Simulation summary

rigid-ion Morse (force field) run on LiNbO3-type ZnGeO3 (R3c), +2% uniaxial strain along [11-20], other dimensions held finished: elastic strain energy = 4.792 meV/atom, uniaxial stress (tension positive) = 7.866 GPa
HISS+SOC run on Sc2InN3 (Cmcm) finished: calculated lowest direct band-gap energy E_dir = 2.668 eV
DFT-r2SCAN run on Rb2MgZnSTe2 (Cm), on the lattice of K2MgZnSTe2 finished: mean NN distance = 2.684 Å, ⟨d⟩ from the Rb site to its 2 NNs = 3.213 Å
DFT-r2SCAN run on Fr2MoAgBr6 (francium molybdenum silver bromide) (Fm-3m) finished: conduction-band effective mass = 0.38 m₀
DFT-HSE06 run on PtGaGe (platinum gallium germanide) (F-43m) finished: average volume per atom = 17.7 Å3/atom
DFT-r2SCAN run on Pb5S2Se3 (R-3m) finished: average volume per atom = 28.3 Å3/atom
DFT-PBEsol run on intermetallic PdAg (P-6m2) finished: formation energy from the elements = -0.04 eV per atom
DFT-PBEsol run on In3AsSb2 (Imm2) (remark: without LO-TO splitting) finished: ω_max(Γ) = 208 cm⁻¹
PET-MAD-S 1.6 (machine-learned potential) run on Mg3ZnO4 (Cmmm), at 4 GPa finished: isotropic average of the lattice thermal conductivity tensor at room temperature = 21.44 W/m-K, κ_l,avg (300 K, no isotope scattering) = 22.59 W/m-K
DFT-r2SCAN run on Heusler TiFe2Sn (Fm-3m) (remark: doubtful: the run may have ended in a false, metastable or unconverged electronic or spin state) finished: calculated band-gap energy = 0.38 eV
MACE-MPA-0+D3(BJ) (machine-learned potential) run on ordered GaSe0.5S0.5 (P3m1) (remark: without LO-TO splitting) finished: ω_max(Γ) = 322 cm⁻¹ [expt.: GaSe0.5S0.5 (alloy, layered hexagonal, P63/mmc): highest zone-centre phonon 340 cm⁻¹ (Raman spectroscopy)]
DFT-HSE06 run on La2CoSn (R3m) finished: lowest optical phonon frequency at Γ (imaginary shown as negative) = 100.9 cm⁻¹
PBEsol+D3(BJ) run on InPS3Se (P1), +1.5% uniaxial strain along [001] finished: calculated lowest direct band-gap energy E_dir = 2.160 eV
DFT-PBEsol run on Ca2MgBiAs (calcium magnesium bismuth arsenide) (Cmc21) (remark: without LO-TO splitting) finished: ω_max(Γ) = 278 cm⁻¹
DFT-HSE06 run on intermetallic FePd2Cu (P4/mmm), +1.5% uniaxial strain along [001] (remark: doubtful: the cells may be in different spin or electronic states, so their differences needn't come from the stated change; without LO-TO splitting) finished: ω_max(Γ) = 231 cm⁻¹
DFT-PBEsol run on CaAl2Te4 (calcium aluminum telluride) (P4/nbm) (remark: doubtful) finished: average high-frequency dielectric constant = 8.822, directionally averaged long-wavelength refractive index = 2.970